Calculated properties

Ca2FeSbO6 (space group P2_1/m) / GGA-PBE (remark: not the ground state) / volume: 12 Å³ per atom
hexagonal potassium antimonide, P = 2 GPa / vdW-DF2 / volume: 40 Å³ per atom [expt.: K3Sb (P63/mmc) at ambient pressure: volume = 42.02 Å³/atom (diffraction)]